Calculated properties

Crystal  Symmetry  Case  Theory  Remark  Calculated band-gap energy [eV]  expt.
rhombohedral ZrSe2 (zirconium selenide)  R-3m  (0001) in-plane biaxial strain of -0.75%  optB88-vdW  doubtful: the gap is so narrow that the bands may be crossed or inverted  0.14  unstrained ZrSe2 (1T, P-3m1): band gap = 1.2 eV
monoclinic Ba4PC  P2/m  -  HSE06 hybrid DFT  -  0.00  -
hexagonal NiPdP (nickel palladium phosphide)  P-62m  -  optB86b-vdW  -  0.00  -
Cu2ZnSnSe2S2  Fmm2  1 + 1 superlattice  r2SCAN meta-GGA  doubtful: the gap is so narrow that the bands may be crossed or inverted  0.14  -
orthorhombic MoPt3 intermetallic  Pmmn  -  DFT (PBEsol)  -  0.00  -
BaZn2GaSn  Fmm2  -  GAM  -  0.00  -
Ta3AlC2 MAX phase  -  [1-100] axis strained uniaxially by +1%  HSE06 hybrid DFT  -  0.00  -
rhombohedral B4PAsSb2  R3m  -  HSE06 hybrid DFT  -  1.07  -